Gd3AgSnTe7 (P63) by PBE+U → lattice constant a 11.30 Å, lattice constant c 6.771 Å
ZrTaSiGe (Pm) by PET-MAD-S 1.6 (machine-learned potential) → bulk modulus 154 GPa
YSc2InN4 (No. 10), +0.75% biaxial strain parallel to (001) by LAK → volume 13.0 Å³/atom
NbMoS2Se2 (No. 187), -3% biaxial strain parallel to (0001) by MS2 → density of states within about 0.2 eV of the Fermi level 0.490 states/eV per atom
CrNbN2 (Fd-3m) by PBEsol → density 7.565 g/cm³, mean distance to the nearest neighbour 2.085 Å, lattice constant a 8.469 Å
InGaTe2, two-dimensional structure by HSE03 → theoretical band gap 1.96 eV
Sr2CaMoO6 (Fm-3m), at 4.5 GPa by PBE → electron effective mass 0.86 m_e
Pb3HfTi2O9 (No. 25) by PBE → formation energy -2.41 eV/atom
InGaAl2O6 (No. 146) by PBE (remark: doubtful) → hole mass (harmonic mean over directions) 1.700 m_e
ZrS2, two-dimensional structure, uniaxial ΔL/L_0 = +4.8% along the in-plane direction orthogonal to a shortest lattice vector by LDA → ionization potential 6.36 eV
BaPbTi2O6 (No. 25) by GW (G₀W₀@PBE) → theoretical smallest direct gap 3.861 eV
SnSi5C6 (No. 146), -0.8% biaxial strain parallel to (0001) by PBEsol → electron effective mass 0.38 m_e
MoTe2, two-dimensional structure, both in-plane lattice constants changed by -3% by PBE → density of states within about 0.2 eV of the Fermi level 0.297 states/eV per atom, energy relative to the unstrained cell 24.47 meV/atom, mean in-plane stress, positive in tension -3.822 N/m
AlCl3 (No. 12), uniaxial strain ε = +0.5% along [010] by PBE+D3(BJ) → static dielectric constant 5.7
vacancy-ordered double perovskite Cs2TeCl6 (No. 225), under biaxial strain of +2% in the (001) plane, other dimensions fixed by HSE06@PBE → theoretical band gap 3.51 eV [lab value: unstrained Cs2TeCl6 (Fm-3m): optical gap = 2.51 eV (powder, optical absorption edge)]
ZnSnO3 (No. 12), uniaxial strain ε = -1.5% along [001] by PW91 → volume 12.7 Å³/atom
Al2NP (P-6m2) by HSE06 → theoretical smallest direct gap 1.810 eV
WTe2, sheet by LDA → electron affinity 3.70 eV
Ca2ZrTiO6 (No. 123) by PBE (remark: doubtful) → hole mass (harmonic mean over directions) 1.302 m_e
GeBiSbTe4 (No. 166), uniaxial strain ε = +2% along [1-100] by HSE03 → theoretical band gap 0.54 eV [lab value: unstrained GeBiSbTe4 (trigonal, R-3m): band gap = 0.2 eV]
NbSnS4 (No. 12), +2.4% biaxial strain parallel to (100) by PBE+D3(BJ) → lattice constant a 12.73 Å, lattice constant b 3.597 Å, lattice constant c 6.600 Å, density 4.363 g/cm³, mean distance to the nearest neighbour 2.501 Å, shortest distance from S to its first shell of neighbours 2.464 Å
TiSiC2 (Cm), +2.4% biaxial strain in the (001) plane, other dimensions held by PBE → hole mass (harmonic mean over directions) 0.995 m_e, energy relative to the unstrained cell 17.19 meV/atom, mean in-plane stress, positive in tension 9.245 GPa
BiTe (No. 194), starting from the wurtzite structure by PBE+D3(BJ) → density 6.920 g/cm³, mean distance to the nearest neighbour 3.108 Å, lattice constant a 5.384 Å, lattice constant c 6.435 Å, shortest distance from Bi to another atom 3.108 Å [lab value: BiTe (tsumoite, hexagonal, P-3m1): density = 8.16 g/cm³]
ScInN2 (No. 156), lattice parameters set to ScGaN2 values by PBEsol → lowest optical phonon at the zone centre (negative if imaginary) 103.4 cm⁻¹, mean electronic relative permittivity 6.518
rhombohedral BaTiO3 (No. 160) by PBEsol → theoretical band gap 2.16 eV [lab value: BaTiO3 (P4mm): band gap = 3.1 eV (undoped, approximate)]
cubic RuTe2, +3% biaxial strain parallel to (001) by PBE (remark: without LO-TO splitting) → highest zone-center phonon 213 cm-1 [lab value: unstrained RuTe2 (Pa-3): highest zone-centre phonon = 247 cm⁻¹ (single crystal, 80 K, far-infrared reflectance peak)]
Au (Fm-3m) by PBEsol → elastic Debye temperature 152.1 K [lab value: Debye temperature = 165 K (fcc, 0 K, calorimetric)]
galena (PbS), uniaxial strain ε = +2.4% along [001] by r2SCAN → theoretical band gap 0.72 eV [lab value: unstrained PbS (Fm-3m): band gap = 0.42 eV (300 K)]
GeSi6C7 (No. 160) by vdW-DF-cx (remark: doubtful: it includes the strain energy of another functional's geometry) → formation energy 0.63 eV/atom
HfTiB4 (No. 191), uniaxially strained by +3.6% along [0001], zero transverse strain by MACE-MPA-0 (machine-learned potential) → lowest optical phonon at the zone centre (negative if imaginary) 179.5 cm⁻¹
Cs2SiF6 (No. 225) by r2SCAN → lowest optical phonon at the zone centre (negative if imaginary) 67.61 cm⁻¹
SnGeSi4N8 (No. 6) by PET-MAD-S 1.6 (machine-learned potential) → elastic Debye temperature 629.8 K